First-principles data

| formula | symmetry | system | theory | remark | result | expt. |
|---|---|---|---|---|---|---|
| Sn3Ge2Si | Cm, monoclinic | - | DFT-r2SCAN | - | formation energy 0.09 eV/atom | - |
| CrFeB | Fmmm | - | DFT-PBE | - | net magnetic moment 0.00 μB/atom | - |
| B2 NbRu | - | - | rSCAN | - | volume 15.7 Å³/atom | volume = 16.14 Å³/atom (diffraction) |
| Si3Ge2Sn | Imm2, orthorhombic | -1.2% equibiaxial strain in (001) | DFT (LDA) | doubtful: the gap is so narrow that the bands may be crossed or inverted | calculated band gap 0.11 eV | - |
| LiCdMnF6 | C2/c | - | PBE+U | - | formation energy -2.79 eV/atom | - |
| ordered Ga0.5Al0.5Bi | P3m1, trigonal | +3% equibiaxial strain in (0001) | PET-OMAD-S (machine-learned potential) | - | volume 33.2 Å³/atom | - |
| Fe6GaSn | P-6m2, hexagonal | NM calculation | DFT-PBE | - | density of states within about 0.2 eV of the Fermi level 2.543 states/eV per atom | - |
| NbVO4 | Pmn21 | +1.5% uniaxial strain along [010] | r²SCAN+rVV10 | - | net magnetic moment 0.33 μB/atom | - |
| ordered Ba0.5Ca0.5ZrO3 | P4/mmm, tetragonal | - | revPBE | - | calculated smallest direct gap 3.573 eV | - |
| ordered Hg0.5Zn0.5Te | R3m, rhombohedral | +1.2% equibiaxial strain in (0001) | PET-MAD-S 1.6 (machine-learned potential) | without LO-TO splitting | highest zone-center phonon frequency 172 cm-1 | - |
| B2 PdIn | - | +3% equibiaxial strain in (001) | LAK | - | density of states within about 0.2 eV of the Fermi level 0.340 states/eV per atom; energy relative to the unstrained cell 8.108 meV/atom; mean in-plane stress, positive in tension 2.421 GPa | - |
| MgCdHgS3 | P3m1, trigonal | - | r²SCAN+rVV10 | - | shear modulus (Hill average) 16.35 GPa; Young's modulus (Hill average) 45.06 GPa; elastic constant C11 89.57 GPa; elastic constant C12 50.95 GPa; elastic constant C13 44.69 GPa | - |
| YPt3 | Pm-3m | on the lattice of ScPt3 | DFT-PBE | - | density of states within about 0.2 eV of the Fermi level 0.617 states/eV per atom; mean Fermi velocity 4.350 10⁵ m/s | - |
| α-MgPd3 | I4/mmm, tetragonal | - | SevenNet-l3i5 (machine-learned potential) | - | volume 15.7 Å³/atom | - |
| ordered Ga0.25Al0.75N | P-4m2, tetragonal | P = 20 GPa | HSE06@PBE | - | calculated band gap 4.58 eV | Ga0.25Al0.75N (alloy, wurtzite, P63mc): band gap = 5.25 eV (film, 300 K, deep-UV photoluminescence) |
| Li2NaBi | Fm-3m, cubic | - | DFT (LDA) | - | formation energy -0.57 eV/atom | - |